Simulation summary

Q: What does PBE give for γ-copper(I) iodide (F-43m)?
A: The calculated band gap is 1.3 eV.
In the lab, CuI (F-43m) shows a band gap of 3.06 eV (sphalerite, 298 K).

Q: What does PBEsol give for Mn7Co (Cmmm)?
A: The density of electronic states g(E) within roughly 0.2 eV on either side of the Fermi level is 1.583 states/eV per atom, the degree of spin polarisation around EF is 72.30 % and the largest local spin magnetic moment μ_spin is 2.107 μB.

Q: What does AM05 give for 2H-silicon carbide (P6_3mc)?
A: The hole conductivity effective mass (directional harmonic mean) is 0.745 mₑ.
Measurements on SiC (6H, P63mc) find a hole mass of 1 m_e.

Task: estimate the PET-OMat-S (machine-learned potential) result for rhombohedral LaAlO3 (R-3c).
Answer: incompressibility 181 GPa
Experiment gives it a bulk modulus of 195.8 GPa (average of Carpenter et al.'s measured elastic constants).

Q: What does PET-OMat-S (machine-learned potential) give for CoNiAl2 (Pmn21)?
A: The atomic volume is 13 Å3/atom.

Q: What does PBEsol give for SnSi3Ge4 (Amm2)?
A: The unit-cell parameter a is 4.021 Å, the b is 8.056 Å, the c-axis length is 11.39 Å, the D_calc is 4.443 g/cm3, the average nearest-neighbor distance is 2.430 Å and the shortest Ge–neighbor distance in the first coordination shell is 2.385 Å.

Task: estimate the PBE+D3(BJ) result for B2AsSb (P-4m2).
Answer: Hill-averaged shear modulus GH 104.6 GPa, polycrystalline Young's modulus (Hill) 241.2 GPa, c11 267.5 GPa, c12 16.47 GPa and c13 61.86 GPa

Q: What does LAK give for PbZnSSe (P3m1)?
A: The hole conductivity effective mass (directional harmonic mean) is 0.579 mₑ.